Formula, Space group, Case, Theory, Remark, Result, experiment
"Ge: germanium with 1 B and 1 N added, and 3 Ge removed, in charge state −1, structure e9499f", -, -, our DFT code (PBEsol), -, energy difference ΔE with respect to the starting configuration -0.49 eV, -
"Ru: the Ru(0001) surface with 1 O and 2 H added, structure a32b97", -, -, DFT-r2SCAN, -, energy difference ΔE with respect to the starting configuration -0.30 eV, -
KTlF2, "P21/c, No. 14", (10-1) surface, r2SCAN+rVV10, -, surface energy γ 0.22 J m-2, -
Gd2Ru2Al, Cmce, -, DFT-r2SCAN, -, net magnetic moment μ 2.84 Bohr magnetons per atom, -
RbBF4, "Pnma, No. 62", -, DFT-r2SCAN, -, V/N 15.1 Å³/atom, volume = 15.61 Å³/atom (diffraction)
Si(O)–NH–Si dimer capped with chlorine on the left and bromine on the right at +1% strain, -, -, DFT-PBE, -, strain and steric energy 0.91 eV per dimer; ionization potential 5.24 eV, -
PdTlPb, "Fmmm, No. 69", (113) surface, DFT-r2SCAN, -, workfunction 4.02 eV, -
"cubic AlN, doped with 10^16 cm⁻³ Mg, grown at 1100 °C with anion share 0.8 and 10^−1 bar of hydrogen, annealed at 1100 °C", -, -, our DFT code (r2SCAN), "hydrogen from H2 or its compound with the anion, whichever gives it the lower chemical potential", Fermi energy at room temperature 0.302 eV; chemical-potential supersaturation -0.949 eV, -
La2TeS2, "Pnma, No. 62", -, DFT-r2SCAN, -, theoretical E_g 0.49 eV, -
LuSbO4, Cmmm, -, r2SCAN+rVV10, -, formation energy -2.60 eV atom⁻¹, -
"GaN: GaN with 3 N removed, in charge state +2, structure 45a7e7", -, -, our DFT code (PBEsol), -, energy difference ΔE with respect to the starting configuration -0.17 eV, -
potarite (PdHg), P4/mmm, -, DFT-r2SCAN, -, V/N 17.5 Å³/atom, volume = 16.91 Å³/atom (diffraction)
"SiC: 4H-SiC with 2 O and 1 H added, structure 188be9", -, -, our DFT code (PBEsol), -, energy difference ΔE with respect to the starting configuration -1.20 eV, -
AgO, Fm-3m, -, DFT-r2SCAN, -, formation energy -0.04 eV atom⁻¹, "Ag2O2 (P21/c): formation enthalpy = -5.8 kcal/mol, or -0.0629 eV/atom (298 K)"
BeSbF5, "P4/n, No. 85", -, r2SCAN+rVV10, -, V/N 14.7 Å³/atom, -
Pd2B2O, "I4/mmm, No. 139", -, DFT-PBE, -, formation energy -0.73 eV atom⁻¹, -
4H-SiC grown at T = 1425 °C with anion share 0.8 and doped with Ga to 10^17 cm^-3, -, -, HSE06 defect energies in mass action, "in holes, at the solubility limit", log10 of the doping limit in cm⁻³ 16.18, -
AuZr5N3, P4/mmm, -, DFT-PBE, -, V/N 15.2 Å³/atom, -
LaNiSi2, "Cmcm, No. 63", "(100) surface, no spin", DFT-r2SCAN, -, surface energy γ 1.47 J m-2, -
InSbO4, "P-421m, No. 113", -, r2SCAN+rVV10, -, net magnetic moment μ 0.00 Bohr magnetons per atom, -
"Ag with 1% Cu, 40 nm grains and Σ5(310) boundaries", -, -, VASP (PBEsol) with Borisov's relation, -, activation energy Q_GB for silver self-diffusion at the as-annealed coverage 0.368 eV; ΔE_seg -0.227 eV, -
CaMg2N2, "P-3m1, No. 164", -, DFT-r2SCAN, -, crystal density 2.97 g/cc; E_coh 4.00 eV atom⁻¹, -
ordered Rb0.5K0.5BiO3, "R-3, No. 148", "neutral vacancy on the oxygen sublattice (V_O), O-rich", DFT-r2SCAN, -, defect formation energy 1.50 eV, -
Ba2ZnWO6, "Fm-3m, No. 225", -, DFT-HSE06, -, "theoretical smallest direct band-gap energy E_g,dir 4.56 eV", -